First-principles data

HSE06@PBE predicts that a freestanding sheet of Sb2S3 (R-3m) (2 layers) has an IP of 5.78 eV.
DFT-PBEsol gives a neutral Si vacancy (site 8 of 9) in Si9C (R3m) (40-atom cell, C-rich) a formation energy of 2.91 eV.
DFT-PBEsol predicts that the Sm-type Li(11-20) surface (6.1 Å film) has a computed electronic band gap of 0.00 eV. In the lab, bulk Li (R-3m) shows a band gap of 0 eV (a metal, no gap).
PBE0@PBE gives the fluorite-type SrF2(110) surface (10.2 Å film) a computed electronic band gap of 8.16 eV.
PBE+D3(BJ) gives TaSnS3Se (Pm) a computed electronic band gap of 0.00 eV.
MACE-MPA-0+D3(BJ) (machine-learned potential) gives a neutral interstitial Li atom (Li(i)) in Al8Se7S (Cm) (32-atom cell, from the pure elements) a formation energy of -1.31 eV.
PBE0 predicts that SnGeSTe (R3m) has a computed largest energy gap near the Fermi level of 1.356 eV and a computed gap between the highest occupied and lowest unoccupied levels of 1.356 eV.
DFT-PBEsol predicts that the WGe2(001) surface (I4/mmm) (4.1 Å film) has a specific surface energy of 1.73 J/m2.
DFT-PBE predicts that the (11-20) surface of Al5P2As3 (R3m) (4.0 Å film) has a specific surface energy of 0.60 J/m2.
DFT-PBEsol predicts that a neutral Cs vacancy (V(Cs)) in CsSeO4 (I41/amd) (24-atom cell) has an electronic DOS in a window of about ±0.4 eV centered on the Fermi energy of 0.939 states/eV per atom.
DFT-PBEsol gives a (101) film of AgO (about 8 Å thick) a lattice parameter along the a axis of 3.227 Å, a unit-cell edge length b of 6.357 Å, a mean nearest-neighbor separation of 2.044 Å and an out-of-plane distance between the outermost atoms of 6.577 Å.
DFT-PBEsol gives a B-for-Si substitution (B(Si)) (site 2 of 6) in SnSi3 (R3m) (1 in 24) a computed gap between the highest occupied and lowest unoccupied levels of 0.000 eV.